{"compound": "Zr2AlC MAX phase", "space_group": "P63/mmc", "system": "-3% biaxial strain in the (0001) plane, other dimensions held", "method": "LDA", "D(E) averaged from about 0.2 eV below to about 0.2 eV above E_F [states/eV per atom]": 0.398}
{"compound": "cubic Y2O3", "space_group": "Ia-3", "method": "LDA", "calculated smallest valence-to-conduction band gap at the same k-point [eV]": 3.964, "lab value": "band gap 5.7 eV"}
{"compound": "rutile TiO2", "space_group": "P42/mnm", "system": "-1% uniaxial strain along [100]", "method": "PBEsol", "mean atomic volume [A^3/atom]": 10.3, "lab value": "unstrained TiO2 (P42/mnm): volume 10.41 Å³/atom (diffraction)"}
{"compound": "CoPd", "space_group": "P3m1", "system": "-1% biaxial strain in the (11-20) plane", "method": "MEAM (force field)", "mean atomic volume [A^3/atom]": 13.0}
{"compound": "fluorite-type NiSi2", "system": "at a pressure of 16 GPa", "method": "LDA", "D(E) averaged from about 0.2 eV below to about 0.2 eV above E_F [states/eV per atom]": 0.281, "Fermi velocity averaged over the Fermi surface [10⁵ m/s]": 6.180, "Drude plasma energy ħω_p averaged over directions [eV]": 5.395, "direction-averaged ρλ [10⁻¹⁶ Ω m²]": 13.17, "lab value": "NiSi2 (Fm-3m) at ambient pressure: plasma energy 4.6 eV (Drude fit to optical constants)"}
{"compound": "RbNaLi2O2", "space_group": "Pmn21", "system": "uniaxially strained by -1.2% along [001]", "method": "PBEsol", "lattice constant a [Å]": 3.440, "unit-cell parameter b [Å]": 6.112, "c-axis length [Å]": 8.868, "density [g/cm³]": 2.749, "average nearest-neighbor distance ⟨d_NN⟩ [Å]": 2.103, "shortest Na–neighbor distance in the first coordination shell [Å]": 2.264}
{"compound": "TaMo3Se5Te3", "space_group": "Pm", "method": "vdW-DF-cx", "remark": "doubtful: the average over energy may be far from the value at the Fermi level itself, and can even change the other way", "D(E) averaged from about 0.4 eV below to about 0.4 eV above E_F [states/eV per atom]": 0.314}
{"compound": "6H-SiC", "space_group": "P63mc", "system": "started as P63mc", "method": "HSE06", "calculated band gap [eV]": 3.02, "lab value": "band gap 2.86 eV (α (mainly 6H), 298 K)"}